Computed values

We ran r²SCAN+D3(BJ) on SI2 [P42/mnm] (fixed SeI2 cell) and found that its average electron effective mass is 0.38 m_0.
We ran DFT (PBEsol) on SrCaTiSnO6 [Pmmm] (pressurized to 7.5 GPa) and found that its theoretical band gap is 3.06 eV.
When Pt3Au5 [P4mm] is calculated with DFT-LDA, the electronic DOS in a window of about ±0.2 eV centered on the Fermi energy is 0.655 states/eV per atom.
When scheelite-type YCrO4 (ε_biax = +2% in the (001) plane) is calculated with DFT (PBE), the cell volume per atom is 12.3 Å³ per atom. Experimentally, unstrained YCrO4 (I41/amd) has a volume of 13.17 Å³/atom (diffraction).
When CaAl2HfO6 [R32] is calculated with PET-OMAD-S (machine-learned potential), the cell volume per atom is 9.8 Å³ per atom.
When Pb4HfZrSn2O12 [Amm2] (ε_biax = -1% in the (100) plane) is calculated with r2SCAN meta-GGA, the theoretical minimum direct energy gap is 2.928 eV.
When MgAl3 [Cmmm] (-3% biaxial strain in the (001) plane) is calculated with DFT (PBEsol), the lattice parameter along the a axis is 5.641 Å, the unit-cell parameter b is 7.918 Å, the c-axis length is 3.029 Å, the density is 2.584 g/cm³, the mean NN distance is 2.820 Å and the shortest Mg–neighbor distance in the first coordination shell is 2.820 Å.
We ran rigid-ion Morse (force field) on Mg2ZnO3 [I4/mmm] (+1.6% axial strain in the [100] direction) and found that its total energy per atom referenced to zero strain is 1.926 meV per atom and its uniaxial stress (+ tensile, − compressive) is 4.052 GPa.
When rutile-type ZrO2 (fixed SnO2 cell) is calculated with DFT (PBE), the lowest zone-centre optic mode frequency (negative when imaginary) is 85.60 1/cm.
When Ir2Ni6GeSi7 [Pm] (ε_biax = -0.5% in the (001) plane) is calculated with DFT (PBEsol), the electronic DOS in a window of about ±0.4 eV centered on the Fermi energy is 0.268 states/eV per atom, the total energy per atom referenced to zero strain is 0.584 meV per atom and the mean in-plane stress σ∥ (positive = tensile) is -1.502 GPa.
We ran rev-vdW-DF2 on MoSn2S6 [C2/m] (biaxially strained by -3.6% in the (001) plane, cell otherwise fixed) and found that its mean NN distance is 2.465 Å, its shortest Sn–neighbor distance in the first coordination shell is 2.521 Å and its distance from tin to the furthest atom in its first coordination sphere is 2.631 Å.
We ran DFT (PBEsol) on LuYAl2O6 [I-42m] and found that its average electron effective mass is 0.68 m_0.
We ran PBE+D3(BJ) on In2GaTe2S2 [Pm] (+2% axial strain in the [100] direction) and found that its lattice parameter along the a axis is 7.519 Å, its unit-cell parameter b is 4.063 Å, its c-axis length is 13.09 Å, its density is 5.143 g/cm³, its mean NN distance is 2.586 Å and its shortest Ga–neighbor distance in the first coordination shell is 2.271 Å.
We ran r2SCAN meta-GGA on A15 V3As [Pm-3n] (+1.5% biaxial strain in the (110) plane) and found that its total energy per atom referenced to zero strain is 7.253 meV per atom and its mean in-plane stress σ∥ (positive = tensile) is 5.810 GPa.
We ran PET-MAD-S 1.6 (machine-learned potential) on PbSi3C4 [Pmm2] (fixed SnSi3C4 cell) (remark: without LO-TO splitting) and found that its highest Γ-point phonon frequency is 888 1/cm.
We ran HSE06 hybrid DFT on Na2MgC2O6 [R-3] and found that its theoretical band gap is 6.50 eV.
We ran PBE+D3(BJ) on SbP2 [P21/m] and found that its lattice parameter along the a axis is 4.127 Å, its unit-cell parameter b is 3.761 Å, its c-axis length is 7.806 Å, its density is 5.169 g/cm³, its mean NN distance is 2.407 Å and its lattice parameter β (conventional cell) is 103.1 deg.
When LaHfNO2 [Pmma] is calculated with r2SCAN meta-GGA, the average electron effective mass is 0.56 m_0.
When CoSnS3 [R3c] (no spin) is calculated with DFT (PBE), the electronic DOS in a window of about ±0.2 eV centered on the Fermi energy is 0.541 states/eV per atom and the ΔE vs. the FM-initialized calculation is 43.74 meV per Co atom.
We ran MACE-MPA-0 (machine-learned potential) on Sc2TeO6 [R-3] and found that its lowest zone-centre optic mode frequency (negative when imaginary) is 163.5 1/cm.
When SmRh2InBi [I4mm] is calculated with PET-OMat-S (machine-learned potential), the cell volume per atom is 23.0 Å³ per atom.
We ran DFT (PBEsol) on PbMg3S2Se2 [Cmmm] and found that its orientationally averaged effective hole mass (harmonic average) is 0.490 m_0, its shear modulus (VRH average) is 37.33 GPa, its VRH Young's modulus is 94.32 GPa, its Poisson's ratio (Hill) is 0.263 and its isotropic aggregate VP is 4.855 km/s.
When Zn4S3Se [P3m1] (-1% axial strain in the [0001] direction) is calculated with Stillinger-Weber (force field), the cell volume per atom is 20.5 Å³ per atom.
When V2CoNiSi8 [R3m] is calculated with SevenNet-l3i5 (machine-learned potential), the cell volume per atom is 13.8 Å³ per atom.
We ran DFT (PBE) on GaPO4 [I-4] and found that its density is 2.921 g/cm³, its mean NN distance is 1.597 Å, its lattice parameter along the a axis is 5.000 Å, its c-axis length is 7.491 Å and its average distance from the Ga site to its 4 nearest neighbors is 1.844 Å. Experiment gives GaPO4 (trigonal (quartz form), P3121) a density of 3.54 g/cm³ (X-ray density).
When cubic SrSnO3 [Pm-3m] (at 4 GPa) is calculated with DFT (PBEsol), the cell volume per atom is 13.1 Å³ per atom. In experiments on SrSnO3 (Pnma) at ambient pressure, the volume is 13.13 Å³/atom (diffraction).
When Pb2SnTiO6 [Amm2] (ε_biax = -1% in the (001) plane) is calculated with DFT (PBEsol), the theoretical band gap is 2.17 eV.
When Zr3Al3C5 [P63/mmc] (ε_biax = -1.5% in the (10-10) plane) is calculated with r2SCAN meta-GGA, the c-axis length is 27.21 Å, the density is 5.253 g/cm³, the mean NN distance is 2.123 Å, the shortest Al–neighbor distance in the first coordination shell is 1.925 Å, the distance from aluminum to the furthest atom in its first coordination sphere is 2.052 Å and the strain along the (10-10) plane normal is 0.736 %. As measured, unstrained Zr3Al3C5 (P63/mmc) has a = 3.347, c = 27.642 Å (powder, X-ray diffraction) and a density of 5.02 g/cm³ (ceramic).
We ran DFT (PBE) on antiperovskite Ca3SbN (remark: without LO-TO splitting) and found that its highest Γ-point phonon frequency is 316 1/cm.
We ran r²SCAN+rVV10 on Si6C5Ge [P3m1] and found that its lattice parameter along the a axis is 3.045 Å, its c-axis length is 18.47 Å, its density is 3.373 g/cm³ and its mean NN distance is 1.924 Å.
When AuInSSe [R3m] is calculated with DFT (PBE), the electronic DOS in a window of about ±0.2 eV centered on the Fermi energy is 0.495 states/eV per atom and the average Fermi velocity is 5.219 10⁵ m/s.
When GaAlPSb [Pmm2] (ε_biax = +1% in the (010) plane) is calculated with PW91, the theoretical band gap is 0.15 eV.